Simulation summary

PET-OMat-S (machine-learned potential) predicts that CaCo₂BP (space group No. 107) has an average volume per atom of 13.6 Å^3/atom.

SG4 gives BaCa3Se4 (space group P4/mmm) (at 6 GPa) an average volume per atom of 25.4 Å^3/atom.

sX-LDA predicts that the molybdenum bromide MoBr₆ (space group No. 148) has an average volume per atom of 27.1 Å^3/atom.

When unstrained MgO (Fm-3m) is measured, the volume is 9.28 Å³/atom (77 K, diffraction). rigid-ion Morse (force field) predicts that h-MgO (space group P63/mmc) (-0.75% biaxial strain in the (11-20) plane) has an average volume per atom of 11.2 Å^3/atom.